As measured, undoped CdSiP2 (I-42d) has a band gap of 2.2 eV. When a Te-on-Si substitution in cadmium silicon diphosphide chalcopyrite (sublattice concentration 1/10) is calculated with HSE06, the calculated widest DOS gap near the Fermi level EF is 0.950 eV and the calculated highest occupied to lowest unoccupied eigenvalue gap is 0.912 eV.

As measured, CaMoO4 (I41/a) has a band gap of 4.5 eV (tetragonal scheelite, single crystal, optical absorption). We ran HSE12s on powellite (calcium molybdenum oxide) and found that its calculated widest DOS gap near the Fermi level EF is 5.381 eV and its calculated highest occupied to lowest unoccupied eigenvalue gap is 5.381 eV.

When a B-on-Ga substitution in GaAl₃N₂P₂ (P3m1) (sublattice concentration 1/4) is calculated with r²SCAN, the calculated widest DOS gap near the Fermi level EF is 0.327 eV and the calculated highest occupied to lowest unoccupied eigenvalue gap is 0.327 eV.

We ran PBEsol on a Pt₃Ag(112̄0) slab (R3̄m) (6.9 Å thin film) and found that its work function φ is 4.84 eV.

We ran HSE06 on a W-on-Ti substitution (next to 2 Au, 6 Ga and 4 Ti) in Ti₆AuGa₅ (Immm) (sublattice concentration 1/18) and found that its density of states within about 0.4 eV of the Fermi energy is 0.517 states/eV per atom.

We ran PET-MAD-S 1.6 (machine-learned potential) on Sc8As4SbPSe2 (C2/m) and found that its E_form is -1.63 eV/atom.

When CsBC4N4 (I41/a) is measured, a = 7.3 Å (X-ray diffraction). We ran r²SCAN on CsBC₄N₄ (I4₁/a) and found that its a-axis lattice constant is 7.350 Å and its unit cell dimension c is 15.20 Å.

We ran r2SCAN+rVV10 on MgNi₃F₈ (R3̄m) and found that its highest spin magnetic moment among all atomic sites is 1.752 μB.

We ran PBEsol on WMo₂Cr (P4mm) and found that its Debye temperature (elastic) is 436.7 K.

We ran MACE-MPA-0 (machine-learned potential) on Ru₃PtCu₂Al₂ (Fmmm) and found that its Debye temperature (elastic) is 423.6 K.

When Pt₈Ni (I4/mmm) is calculated with r²SCAN (remark: doubtful), the net magnetization is 0.31 Bohr magnetons per atom.

When ordered GeSe₀.₅Te₀.₅ (Pmc2₁) is calculated with SCAN, the electron effective mass is 0.22 m_e.

We ran r²SCAN on LiCeCu₂P₂ (P3̄m1) and found that its net magnetization is 0.15 Bohr magnetons per atom.

When a thin (001)-oriented layer of Sc₂ZrN₃ (parent-cubic {110} orientation, thickness of about 10 Å, with replacement of the outermost scandium by aluminum) is calculated with HSE06, the density of states within about 0.2 eV of the Fermi energy is 0.272 states/eV per atom.

We ran vdW-DF2 on ScNiGa₂ (Cmcm) and found that its density of states within about 0.2 eV of the Fermi energy is 0.416 states/eV per atom.

When a CuInSn(110) slab (F4̄3m) (13.4 Å thin film) is calculated with LDA (remark: doubtful: it includes the strain energy of another functional's geometry), the surface energy is 0.89 J m-2.